DFT results

Formula & Symmetry & Theory & Volume [Å³/atom] & measured \\
\hline
Cd3Br2F4 & R-3m & r2SCAN+D4 & 18.2 & - \\
Bi2BaLiBr & #129 & r2SCAN+rVV10 & 30.6 & - \\
Li4PtAg & P-3m1 & r2SCAN & 14.5 & - \\
Ir2Th & #122 & r2SCAN & 18.9 & Ir2Th (Fd-3m): volume 18.60 Å³/atom (diffraction) \\
KPb(CO3)F & P-6m2 & r2SCAN & 16.7 & - \\
CuTiSb & #63 & r2SCAN+rVV10 & 16.7 & - \\
SnYSbO6 & #33 & HSE06 & 12.3 & - \\
BeH2S2 & Fdd2 & r2SCAN & 14.2 & - \\
NbPtNBr4 & #75 & r2SCAN+rVV10 & 26.9 & - \\
Au3KS2 & #164 & HSE06 & 29.6 & - \\
AlYC & #63 & r2SCAN & 16.4 & - \\
K2TiNiAs2 & P-4m2 & r2SCAN+rVV10 & 22.8 & - \\
Pt4Th3Sb4 & #121 & r2SCAN+rVV10 & 27.3 & - \\
WHf2B2 & #127 & r2SCAN & 13.3 & - \\
lithium borohydride & #9 & r2SCAN & 8.3 & - \\
TiGeO4 & #18 & PBEsol & 9.7 & - \\
Pt2Cd2TlIn & P-4m2 & PBE & 23.0 & - \\
BiLiSe2 & #141 & r2SCAN & 24.5 & - \\
GST124 & #160 & r2SCAN+D4 & 31.5 & - \\
rhombohedral perovskite barium cerate & - & r2SCAN & 17.2 & volume 17.32 Å³/atom (diffraction) \\
Ag6S5 & #1 & r2SCAN & 26.6 & - \\
Ga4MgYb & #187 & r2SCAN & 18.9 & - \\
Nb2ZnN & P63/mmc & PBEsol & 13.9 & - \\
HgLi2GeO4 & #121 & PBEsol & 11.8 & - \\
Ga2ZnP4 & #4 & r2SCAN & 20.1 & - \\
bismuth oxyfluoride & #62 & r2SCAN+rVV10 & 14.2 & BiOF (P4/nmm): volume 14.57 Å³/atom (diffraction) \\
PbCdPd3S2 & #166 & r2SCAN & 19.8 & - \\
potassium hexachlorostannate & #148 & r2SCAN+rVV10 & 26.9 & K2SnCl6 (P4/mnc): volume 27.61 Å³/atom (diffraction) \\
Rh2RuPrB2 & #180 & r2SCAN+rVV10 & 13.3 & - \\
Ag2PbGeS4 & Ama2 & HSE06 & 23.4 & - \\
SrRhSi & Pnma & r2SCAN & 19.8 & - \\
Nd2MgPtO6 & P21/c & r2SCAN & 12.2 & - \\